NaNi2As2 (I4/mmm)
functional: r²SCAN+rVV10
density: 6.09 g cm⁻³
E_coh: 3.81 eV atom⁻¹
density of states at the Fermi level: 0.547 per eV per atom

PH5Cl4 (Cm)
functional: r²SCAN+D4
cell volume per atom: 18 A^3/atom

SrPbTe2 (R-3m)
functional: r²SCAN with spin-orbit coupling
r²SCAN spin-splitting energy ΔE at the VBM: 0.000 meV
r2SCAN Rashba coefficient αR at the valence band maximum: 0.00 eV Å
spin splitting at the bottom of the conduction band with the r2SCAN meta-GGA: 0.000 meV
Rashba coupling strength αR at the bottom of the conduction band in r2SCAN: 0.00 eV Å
valley splitting Δv of the valence band edge at the r²SCAN level: 0.000 meV

Si2O3Br2 (C2)
functional: rev-vdW-DF2
net spin moment: 0.0 μB/atom

ZnAl2Se4 (Amm2)
functional: an optimally tuned hybrid with spin-orbit coupling
computed E_gap: 2.8 eV
observed: ZnAl2Se4 (I-4): band gap 3.52 eV (13 K, optical energy gap)

Na2MgF4 (I4/mmm)
functional: r²SCAN0
cell volume per atom: 12 A^3/atom

LuGeSe3 (R-3)
functional: a fit to the RPA's screening (on r²SCAN's bands)
range-separation parameter of the model dielectric function: 1.23 Å⁻¹

Cs4Co3O8 (P-4)
functional: r²SCAN+U
enthalpy of formation: -1.2 eV atom⁻¹